Computed values

[DFT (r2SCAN)] TiZn₂ (space group P6₃/mmc), in the TiMn₂ lattice: density of states within about 0.4 eV of the Fermi level = 0.407 states/eV per atom, spin polarisation near the Fermi level = -7.02 %, largest spin moment on one atom = 1.060 μB
[CHGNet 0.3.0 (machine-learned potential)] Ti3VSi8 (space group C222), +1% biaxial strain in the (001) plane: energy relative to the unstrained cell = 1.411 meV/atom, mean in-plane stress, positive in tension = 1.565 GPa
[SevenNet-0 (machine-learned potential)] La3FeAl2O9 (space group P4/mmm) (remark: without LO-TO splitting): highest zone-center phonon = 686 cm-1
[DFT (PBE)] GeO₆Si₂ (space group C222), uniaxial strain ε = +3% along [001] (remark: doubtful): hole mass (harmonic mean over directions) = 2.386 m_e
[DFT (PBE)] CoMn₃Ni₄ (space group Cmmm), +1.6% (001) biaxial strain (remark: doubtful): density of states within about 0.2 eV of the Fermi level = 0.859 states/eV per atom, spin polarisation near the Fermi level = -38.22 %, energy relative to the unstrained cell = 5.428 meV/atom
[DFT (PBE)] AgInMo₂O₈ (space group I4̄): electron effective mass = 0.98 m_e
[PBE+D3] BaGaLiP₂ (space group I4̄m2), uniaxial strain ε = +2% along [001]: calculated band gap = 0.67 eV
[DFT (r2SCAN)] FH₂Y (space group P4/mmm), under 6 GPa pressure: calculated band gap = 2.62 eV
[PBE+U] ZnCrF5 (space group C2/c): volume = 13.4 Å³/atom
[rev-vdW-DF2] Hf₃N₅Zr₂ (space group Immm): density of states within about 0.2 eV of the Fermi level = 0.290 states/eV per atom
[r2SCAN0] Cs₄InP₄V (space group I222), [010]–[100] shear strain: +2.25% (remark: doubtful: the step to a band edge, which was taken from another method's bands, may not hold here): calculated band gap = 2.21 eV
[DFT (PBEsol)] In₄PSb₃ (space group Pmm2): bulk modulus = 47 GPa
[SevenNet-0 (machine-learned potential)] MgCdZn2O4 (space group P3m1): volume = 13.4 Å³/atom
[DFT (r2SCAN)] HfO₆Pb₂Ti (space group Fm3̄m), uniaxial strain ε = -1.2% along [110] (remark: doubtful): electron effective mass = 0.85 m_e
[rev-vdW-DF2] SnSi3C2Ge2 (space group P3m1): formation energy = 0.17 eV/atom
[PBEsol+D3(BJ)] AgBiS₂ (space group R3̄m), initial structure: P3̄m1 (remark: doubtful: it includes the strain energy of another functional's geometry): energy relative to the R-3m structure = 0.27 meV/atom
[DFT (PBEsol)] BaO₆PbTi₂ (space group Pmm2), -3% (001) biaxial strain: lattice constant a = 3.815 Å, lattice constant b = 7.615 Å, lattice constant c = 4.481 Å, density = 6.840 g/cm³, mean distance to the nearest neighbour = 2.006 Å, shortest distance from Ba to its first shell of neighbours = 2.725 Å
[DFT (PBEsol)] CuAu-I-type AsGa₂Sb: lowest optical phonon at the zone centre (negative if imaginary) = 58.68 cm⁻¹
[DFT (PBEsol)] Cd₂Hf (space group P6₃/mmc), +1% (0001) biaxial strain: density of states within about 0.4 eV of the Fermi level = 0.954 states/eV per atom, energy relative to the unstrained cell = 2.254 meV/atom, mean in-plane stress, positive in tension = 1.852 GPa
[Stillinger-Weber (force field)] 4H-SeZn, +2.4% (0001) biaxial strain: volume = 23.4 Å³/atom [expt.: unstrained SeZn (F-43m): volume = 22.55 Å³/atom (diffraction)]
[PET-OMat-S (machine-learned potential)] GaLi₂ (space group Cmcm), +1.5% biaxial strain in (010), no Poisson relaxation: energy relative to the unstrained cell = 1.609 meV/atom, mean in-plane stress, positive in tension = 1.068 GPa
[DFT-LDA] AsCrPt (space group P6̄2m) (remark: doubtful: it includes the strain energy of another functional's geometry): formation energy = 0.05 eV/atom
[GW (G0W0@PBE)] AlAs₂In₂Sb (space group Imm2): calculated smallest direct gap = 0.753 eV
[MACE-MPA-0 (machine-learned potential)] IrNa₄O₄ (space group I4/m): formation energy = -1.39 eV/atom